First-principles data

Within r²SCAN, from the Fermi surface, BaPd₂BiSb [P4/nmm] is found to have an average plasma frequency of 3.86 eV.
Within PBEsol, LiPt [P-6m2] is found to have an electrical resistivity at 300 K of 4 μΩ cm.
LaCo₂NiB₂ [Cmmm] was studied in r2SCAN, where its r2SCAN resistivity of a square wire of width 8 nm at room temperature equals 14.5 μΩ cm.
Within r2SCAN, TiMoRe₂ [Fm-3m] is found to have a thermal pressure coefficient at room temperature (r2SCAN) of 4.32 MPa/K and a magnitude of the mean linear thermal expansivity αL at room temperature, calculated with r²SCAN of 5.0 ×10⁻⁶ K⁻¹.
cubic K₂PtBr₆ was studied in r2SCAN, where its enthalpy of formation equals -1.2 eV/atom. Experiment gives it a formation enthalpy of -1040 kJ/mol (single crystal, 298 K).
Within PBE, LuCoP [P-6m2] is found to have an enthalpy of formation of -1.0 eV/atom.
Within PBEsol, Li₄ZnAl₃ [P-4m2] is found to have a resistivity of a square wire of width 8 nm at room temperature of 27.0 μΩ cm.
Mg₅ScAl₇Si₅N₁₈ [P1] was studied in r2SCAN, where its V/N equals 11 Å3/atom.
Mg3In2N [P-3m1] was studied in phonons alone in r²SCAN, at 300 K, where its electron mean free path λ at room temperature (r2SCAN) equals 10.8 nm.
Within r2SCAN, Sc3Ru3GeAs2 [P-62m] is found to have a crystal density of 7.55 g/cm^3, an energy relative to the most stable decomposition products of -54 meV atom⁻¹, an E_coh per atom of 5.56 eV/atom and a DOS at EF of 0.27 per eV per atom.
BiAl₂Se₄ [P4/nnc] was studied in r²SCAN+rVV10, where its enthalpy of formation equals -0.9 eV/atom.
Within r2SCAN, PtCuBe₄ [F222] is found to have a crystal density of 8.26 g/cm^3, an E_coh per atom of 4.45 eV/atom and a DOS at EF of 0.23 per eV per atom.
Within PBEsol, CaZn [Cmcm] is found to have a crystal density of 3.47 g/cm^3 and a DOS at EF of 0.81 per eV per atom. When it is measured, the density is 3.23 g/cm³ (CrB type, X-ray density, X-ray diffraction).
ReBe₄Si [F-43m] was studied in PBEsol, where its electrical resistivity at 300 K equals 23 μΩ cm.
Sr₃SnS₄ [Cmc2₁] was studied in r2SCAN, where its average electron effective mass equals 0.46 m0.
Within r²SCAN+rVV10, SrSb₂S₄ [R-3m] is found to have a crystal density of 4.31 g/cm^3, an energy relative to the most stable decomposition products of 138 meV atom⁻¹ and an E_coh per atom of 3.66 eV/atom.
Within r2SCAN, SnTaS₂ [P6₃/mmc] is found to have a localised surface plasmon Q factor (−ε1/ε2) for 633 nm light of 0.21 and a reflectance R at λ = 633 nm of 49 %.
Within r2SCAN, Ni2GaAl2Ge [P-4m2] is found to have an enthalpy of formation of -0.4 eV/atom.
NaAsTe₂ [R-3m] was studied in r²SCAN+rVV10, where its enthalpy of formation equals -0.4 eV/atom.
Hf₄N₅ [C2/m] was studied in PBE, where its total magnetic moment per atom equals 0.0 μB per atom.
Within r2SCAN, Pd4H3 [R-3m] is found to have a calculated bandgap of 0.0 eV.
Within r²SCAN with independent particles and G0W0's gap, at long wavelengths, SnS [Pnma] is found to have a zero-frequency birefringence at the independent-particle level of 0.314 and an index of refraction n(λ → ∞) at the independent-particle level of 3.77. Experiment gives SnS (Pnma) a refractive index of 3.6 (single crystal, doped, infrared reflectivity).
Within r2SCAN, SrRh₂Si₂ [I4/mmm] is found to have an enthalpy of formation of -1.0 eV/atom.
wurtzite InSb (spin polarization neglected) was studied in r2SCAN, where its crystal density equals 5.58 g/cm^3 and its E_coh per atom equals 2.71 eV/atom. When InSb (F-43m) is measured, the cohesive energy is 2.79 eV per atom (atomisation enthalpy). When InSb (zincblende, F-43m) is measured, the density is 5.8 g/cm³ (300 K).
LaNiSb [P6₃/mmc] was studied in r2SCAN, where its enthalpy of formation equals -1.0 eV/atom.
Within r2SCAN, Na₂Li₄Br₃Cl₃ [Cm] (remark: without LO-TO splitting) is found to have a top zone-centre optical mode of 364 cm^-1.
Within r2SCAN, antifluorite Na₂O is found to have a crystal density of 2.50 g/cm^3, an energy relative to the most stable decomposition products of -391 meV atom⁻¹ and an E_coh per atom of 3.03 eV/atom. Experiment gives it a density of 2.39 g/cm³ (298 K) and a cohesive energy of 881 kJ/mol (atomization energy of the solid, per formula unit).
Within r2SCAN, BaB₂S₄ [I422] (temperature: 300) is found to have a largest eigenvalue of κ_lat (r2SCAN, phonon BTE, T = 300 K) of 20.48 W/(m K), an isotope-pure κph at room temperature, averaged over directions (BTE, r2SCAN) of 9.18 W/(m K), a four-phonon (4ph) share of scattering among the phonons responsible for heat transport at room temperature from the Peierls–Boltzmann equation in r2SCAN of 7 % and a phonon mean-free-path at a normalised accumulated thermal conductivity of 0.5 at room temperature (Peierls–Boltzmann equation, r²SCAN) of 20.8 nm.
Within r²SCAN+rVV10, TlSnI₃ [Cmcm] is found to have an enthalpy of formation of -0.6 eV/atom.
NaSb [P2₁/c] was studied in r2SCAN, where its enthalpy of formation equals -0.5 eV/atom. When it is measured, the formation enthalpy is -66.2 kJ/mol.
Within a calculation of effective masses (r²SCAN on HSE06's structure, without spin-orbit coupling), wolframite-type MgWO₄ [P2/c] is found to have a r2SCAN-calculated average mh* of 3.46 m0, an electron density-of-states effective mass of 2.97 m0, a lightest principal electron mass of 1.96 m0, a heaviest principal electron mass of 6.42 m0, a vertical energy gap from the conduction band edge to the next band up of 0.58 eV and a density of states effective mass of holes mdh of 7.68 m0.
Within r²SCAN, harmonic, CsRb₂SiF₇ [P4/mbm] is found to have an average force constant of the Rb atoms from the r2SCAN meta-GGA of 38 N/m.